First-principles data

r²SCAN gives SnCu₂Ag (No. 216) an atomic volume of 16 Å^3/atom.
GGA-PBE predicts that Mn₂Ba₂OSe₂F₂ (No. 139) (spins ferromagnetic) has an atomic volume of 21 Å^3/atom.
vdW-DF-C09 predicts that CdCl2-type nickelous iodide (No. 166) (remark: not the ground state) has an atomic volume of 27 Å^3/atom.
PET-OMat-S (machine-learned potential) predicts that Cd₂Cu₂N (No. 123) has an atomic volume of 16 Å^3/atom.
r²SCAN predicts that δ-WN (P-6m2) has an atomic volume of 10 Å^3/atom. In the lab, it shows a volume of 10.23 Å³/atom (diffraction).
r²SCAN+rVV10 predicts that cubic CsCdCl3 (Pm-3m) has an atomic volume of 29 Å^3/atom. Experiment gives it a volume of 28.12 Å³/atom (diffraction).
DFT-LDA gives NiSe (P63mc) an atomic volume of 17 Å^3/atom. In experiments on NiSe (P63/mmc), the volume is 15.55 Å³/atom (diffraction).
PET-OMat-S+D3(BJ) (machine-learned potential) predicts that rutile hafnium(IV) oxide has an atomic volume of 13 Å^3/atom. Experiment gives HfO2 (P21/c) a volume of 11.53 Å³/atom (diffraction).
PET-OMat-S (machine-learned potential) predicts that Co₃Rh₃W₂ (No. 38) has an atomic volume of 13 Å^3/atom.
GGA-PBE gives Sn₂CO₂ (No. 119) (at 3 GPa) an atomic volume of 14 Å^3/atom.
GGA-PBE gives cubic perovskite SrFeO3 (Pm-3m) (spins alternating (001) planes) an atomic volume of 11 Å^3/atom.
rev-vdW-DF2 gives Sn₂CdGeO₄ (No. 8) (at 2 GPa) an atomic volume of 15 Å^3/atom.